PbSn₂Te₃ (Cmc2₁)
functional: r2SCAN+rVV10
bulk modulus: 25 GPa

MgCdZnAs₂ (I4₁/acd)
functional: r2SCAN+rVV10
bulk modulus: 60 GPa

Zn3Al (P4/mmm)
functional: r2SCAN meta-GGA
bulk modulus: 89 GPa

ZnGa₂Ge₂O₈ (Cmce)
functional: r2SCAN meta-GGA
bulk modulus: 168 GPa

La₂Si₂ON₄ (P2₁)
functional: DFT (PBEsol)
bulk modulus: 147 GPa

LaPd₃Se₄ (Pm3̄n)
functional: r2SCAN meta-GGA
bulk modulus: 92 GPa

BiS₂ (C2/m)
functional: r2SCAN+rVV10
bulk modulus: 24 GPa
lab value: BiS2 (monoclinic high-pressure phase, C2/m): bulk modulus 35.5 GPa (powder XRD in diamond anvil cell)

Mg₃Sn₂ (R3̄c)
functional: r2SCAN meta-GGA
bulk modulus: 47 GPa

Tl₂SiTe₄ (P2₁/c)
functional: r2SCAN+rVV10
bulk modulus: 19 GPa

Gd3Au5O12 (P-1)
functional: r2SCAN meta-GGA
bulk modulus: 125 GPa

YSc₇O₇ (F4̄3m)
functional: r2SCAN meta-GGA
bulk modulus: 167 GPa

As₂Se₂S (C2/m)
functional: r2SCAN+rVV10
bulk modulus: 25 GPa

CdSb₂Te₄ (R3̄m)
functional: r2SCAN+rVV10
bulk modulus: 34 GPa

Pb₂Re₂O₉ (P1̄)
functional: r2SCAN meta-GGA
bulk modulus: 14 GPa

KIr₂O₄ (P2₁/m)
functional: r2SCAN meta-GGA
bulk modulus: 84 GPa

CsNaCaI₃Br (Pnma)
functional: r2SCAN meta-GGA
bulk modulus: 13 GPa

Nd₂AlO₃ (Immm)
functional: DFT (PBEsol)
bulk modulus: 151 GPa

Zr₂O₃S (Pcca)
functional: r2SCAN meta-GGA
bulk modulus: 184 GPa

CdGeSe3 (C2221)
functional: r2SCAN+rVV10
bulk modulus: 29 GPa

TbCoGeH2 (P63/mmc)
functional: DFT (PBEsol)
bulk modulus: 124 GPa

CdGa₂O₄ (R3m)
functional: DFT (PBEsol)
bulk modulus: 158 GPa

Nb4CAs3 (P63/mmc)
functional: r2SCAN meta-GGA
bulk modulus: 189 GPa

PtGe₂P₂ (P2₁/c)
functional: r2SCAN meta-GGA
bulk modulus: 125 GPa

CaLaTiWO₆ (Pc)
functional: r2SCAN+U
bulk modulus: 186 GPa

Sc₃B₃N (Cmcm)
functional: DFT (PBEsol)
bulk modulus: 178 GPa

TlCuPSe₃ (P2₁/c)
functional: r2SCAN meta-GGA
bulk modulus: 18 GPa

CdGa2SiAs4 (I-42m)
functional: r2SCAN+rVV10
bulk modulus: 72 GPa

Ta₈InSn (R3̄m)
functional: r2SCAN meta-GGA
bulk modulus: 185 GPa

Co₄Cr₂O₉ (P321)
functional: r2SCAN meta-GGA
bulk modulus: 263 GPa

CuGe2O5 (Pmma)
functional: r2SCAN meta-GGA
bulk modulus: 48 GPa

CsRbMgCd₂Te₄ (Pbam)
functional: r2SCAN+rVV10
bulk modulus: 20 GPa

Mg₃TaN₃F (Pm3̄m)
functional: DFT (PBEsol)
bulk modulus: 198 GPa